Computed values

DFT-HSE06 run on Sc2SbAsO6 (space group R3m) finished: theoretical bandgap = 5.16 eV
DFT (LDA) run on Ga3B4P7 (space group I-4m2), -3% biaxial strain parallel to (100), zero out-of-plane strain finished: theoretical bandgap = 0.00 eV
DFT-HSE06 run on K2NaLiS2 (space group P-4m2) finished: theoretical bandgap = 3.94 eV
DFT-HSE06 run on KPN2 (space group Fd-3m), constrained to the RbPN2 lattice finished: theoretical bandgap = 3.75 eV
HISS run on K2TeS3 (potassium thiotellurite) (space group Cc) finished: theoretical bandgap = 3.52 eV
DFT-PBEsol run on Ba2SrSi6 (space group R-3) finished: theoretical bandgap = 0.00 eV
SCAN+rVV10 run on Sb2SnSe5 (space group P1), -0.8% biaxial strain in the (001) plane finished: theoretical bandgap = 1.43 eV
PBEsol0 run on Sc2S2Te (space group Immm), +4.5% (100) biaxial strain finished: theoretical bandgap = 2.02 eV
DFT-HSE06 run on CoSe2 (cobalt diselenide) (space group Pnnm), constrained to the CoTe2 lattice finished: theoretical bandgap = 0.00 eV; vs lab value: unstrained CoSe2 (pyrite, Pa-3): band gap = 0 eV (a metal, no gap)
r2SCAN+D3(BJ)-ATM+SOC run on In3GaP3Sb (space group Cm) finished: theoretical bandgap = 0.00 eV
r2SCANh run on In2S3 (indium sulfide) (space group R-3c), -3% (11-20) biaxial strain finished: theoretical bandgap = 1.80 eV; vs lab value: unstrained In2S3 (β, I41/amd): band gap = 2.1 eV (indirect)
DFT-PBEsol run on Na5BiF8 (space group C2/m) (remark: doubtful: it relaxed to a cell whose proportions differ from the given one's by over 8%) finished: theoretical bandgap = 4.85 eV
GAM run on NaAlSi (space group P-6m2) finished: theoretical bandgap = 0.00 eV; vs lab value: NaAlSi (P4/nmm): band gap = 0 eV (a metal, no gap)
PBEsol+DMFT run on V2MoP3 (space group R32) finished: theoretical bandgap = 0.00 eV
mTASK run on LaAlS2 (space group P21/m) finished: theoretical bandgap = 1.62 eV
optB88-vdW run on Sc4Se3STe2 (space group C2) finished: theoretical bandgap = 0.70 eV